LDA gives the (010) surface of Mg2Pb2Se3Te (P1) (8.3 Å film) a calculated E_gap of 1.3 eV.
MACE-MPA-0 (machine-learned potential) predicts that a chromium atom occupying a copper lattice site (Cr_Cu) in L11 CuPt (substitution level 1/16) has an energy of substitution of 0.2 eV.
r²SCAN gives BaSrO4 (Pmmm) (remark: doubtful: two programs disagree under PBEsol) an energy relative to the composition-weighted average of SrO2 and BaO2 in their Immm forms of 33.75 meV/atom.
HSE gives the (010) surface of In3P2As (Cc) (12.6 Å film) an E_vac − E_VBM of 5.5 eV.
HSE06+D3 gives monoclinic Ga2Se5 (C2/m) an a-axis lattice constant of 12.83 Å, a cell length b of 3.766 Å, a unit-cell edge length c of 9.329 Å, a density of 4.889 g/cc, a ⟨dNN⟩ of 2.416 Å and a ∠(a, c) of the conventional cell of 126.4 deg.
MACE-MPA-0 (machine-learned potential) gives the (11-20) surface of YAlCO (R-3m) (8.6 Å film) a specific surface energy of 1.6 J/m².
HSE predicts that a neutral gold-site vacancy (V_Au) in orthorhombic Ag5Au2Pd (Pbam) (32 atoms/cell) has a density of states within about 0.4 eV of the Fermi energy of 0.237 states/eV per atom.
r²SCAN predicts that cubic Hf2PbBaO6 (Fm-3m) has an atomic volume of 14 Å3/atom.
LDA predicts that Ag substituting for Sn in LiNbO3-type ZnSnO3 (R3c) (1 in 8) (remark: doubtful: it includes the strain energy of another functional's geometry) has an energy of substitution of 6.7 eV.
PET-OMat-S (machine-learned potential) gives hexagonal Ga5PtSc3 (P-62m) an E_f of -0.8 eV atom⁻¹.
BEEF-vdW predicts that the (110) surface of CaMgLa2 (P4mm) (5.2 Å film) (remark: doubtful: it includes the strain energy of another functional's geometry) has a specific surface energy of 0.7 J/m².
HSE gives an iron atom occupying a zinc lattice site (Fe_Zn) in cubic ZnO2 (6.25% Fe doping) (remark: doubtful: the run may have ended in a false, metastable or unconverged electronic or spin state) a calculated largest energy gap near the Fermi level of 3.046 eV, a calculated energy gap between occupied and unoccupied states of 3.046 eV, a M_tot per cell of 2 Bohr magnetons and a highest spin moment of any atom of 1.911 Bohr magnetons. In the lab, ZnO2 (Pa-3) shows a band gap of 4.6 eV (nanostructure, optical absorption).
HSE predicts that the (100) surface plane of tetragonal Ni2Zr2Sc (P4/mbm) (3.6 Å thick layer) (remark: doubtful: it includes the strain energy of another functional's geometry) has a specific surface energy of 1.8 J/m².
GGA-PBEsol gives the (100) surface plane of tetragonal InCuAg2Se4 (I-42m) (14.2 Å thick layer) a density of states within about 0.2 eV of the Fermi energy of 0.471 states/eV per atom.
HSE06+D3 gives an isolated sheet of trigonal In3SeF7 (P3m1) (1 ML) (remark: doubtful) a CBM depth below vacuum of 4.0 eV.
r²SCAN predicts that In substituting for Ga in FePt9Ga2 (P4/mmm) (1 in 8) (remark: not the ground state) has an a-axis lattice constant of 3.911 Å, a unit-cell edge length c of 11.74 Å, an average nearest-neighbor distance at the 12-coordinate dopant site of 2.820 Å and a relative change in volume per atom of 0.710 %.
HSE predicts that monoclinic AlCuSeTe (Cc) has an effective mass of electrons of 0.15 mₑ.
HSE gives the (001) surface plane of monoclinic PtRuTa2 (C2/m) (9.7 Å thick layer) a calculated E_gap of 0.0 eV.
HSE06+D3(BJ) predicts that a neutral native tellurium interstitial (Te_i) in monoclinic ordered MoS1.75Te0.25 (Cm) (24 atoms per supercell, pure elements as reference) (remark: doubtful: it includes the strain energy of another functional's geometry) has a formation enthalpy of 2.1 eV.
r²SCAN+D3(BJ)-ATM gives an arsenic atom occupying a tellurium lattice site (As_Te) (site 1 of 2) in monoclinic ZnCu2SiSTe3 (Cm) (substitution level 1/12) an energy of substitution of 0.6 eV.
LDA gives tetragonal Y2O2BrI (P4mm) an E_f of -3.3 eV atom⁻¹.
r²SCAN gives the (010) surface plane of orthorhombic Ni3Pt3Co (Imm2) (5.4 Å thick layer) a specific surface energy of 2.2 J/m².
r²SCAN predicts that a neutral selenium-site vacancy (V_Se) (site 3 of 4) in orthorhombic Sn2Pb5Se7 (Immm) (28 atoms/cell) has a calculated energy gap between occupied and unoccupied states of 0.050 eV.
HSE gives the (100) surface plane of monoclinic AuV (P21/m) (8.2 Å thick layer) a calculated E_gap of 0.0 eV.
r²SCAN predicts that the (110) surface plane of tetragonal CoRh2Ru (P4/mmm) (5.6 Å thick layer) has a magnetic moment of 0.6 Bohr magnetons per atom.
HSE03 gives a neutral Ti-on-Cr antisite (next to 3 C and 3 N) in Ti4Cr2C3N3 (P3m1) (48-atom cell) a M_tot per cell of 17.13 Bohr magnetons and a highest spin moment of any atom of 2.522 Bohr magnetons.
r²SCAN+SOC predicts that a tungsten atom occupying a scandium lattice site (W_Sc) (next to 3 Si and 3 Te) in rhombohedral Sc8Si3Te4Se (R-3m) (substitution level 1/16) has a density of states within about 0.4 eV of the Fermi energy of 0.386 states/eV per atom.
r²SCAN gives a silicon atom occupying a chromium lattice site (Si_Cr) in AlCr2C MAX phase (P63/mmc) (substitution level 1/16) (remark: doubtful: the cells may be in different spin or electronic states, so their differences needn't come from the stated change) an energy of substitution of 0.6 eV.
Stillinger-Weber (force field) gives rhombohedral Hg3CdS2Te2 (R3m) a lowest optical phonon frequency at Γ (imaginary shown as negative) of 32.26 cm-1.
SOGGA11 predicts that Heusler Co2MnSi has a density of states within about 0.4 eV of the Fermi energy of 0.467 states/eV per atom, a spin polarization near the Fermi level of 42.84 % and a highest spin moment of any atom of 2.884 Bohr magnetons. Experiment gives it an ordered moment of 3.57 μB (Heusler, for Mn).
LDA gives the (100) surface plane of tetragonal Co2LaSiP (I4mm) (7.9 Å thick layer) a work function φ of 4.1 eV.
PET-MAD-S 1.6 (machine-learned potential) gives an indium atom occupying a cadmium lattice site (In_Cd) (site 2 of 3) in monoclinic ZnCd3Se2Te2 (Pm) (substitution level 1/12) an energy of substitution of 0.5 eV.